DFT results

1. ordered Ge<sub>0.75</sub>Si<sub>0.25</sub>O<sub>2</sub> (R-3, rhombohedral): MACE-MPA-0 (machine-learned potential) volume 8.6 Å^3/atom
2. Sr<sub>2</sub>TiNbO<sub>6</sub> (P4/mmm, tetragonal), uniaxially strained by -1.2% along [001]: PBEsol volume 12.3 Å^3/atom
3. ordered Ge<sub>1.5</sub>Si<sub>1.5</sub>N<sub>4</sub> (Pm, monoclinic): PBEsol volume 11.5 Å^3/atom
4. HfRuN<sub>2</sub> (P-6m2, hexagonal): LDA volume 10.4 Å^3/atom
5. Ag2TaSbO6 (R-3): AM05 volume 12.1 Å^3/atom
6. 3C-metallic silver, uniaxially strained by -2% along [001]: revPBE+D3(BJ) volume 16.6 Å^3/atom [measured: unstrained Ag (Fm-3m): volume 17.06 Å³/atom (diffraction)]
7. ordered LaGa<sub>0.5</sub>Al<sub>0.5</sub>O<sub>3</sub> (C2/m, monoclinic), biaxial ε<sub>∥</sub> = -0.5%, (001) plane: SevenNet-0 (machine-learned potential) volume 11.6 Å^3/atom
8. BiSbTe3 (R3m): LDA volume 32.2 Å^3/atom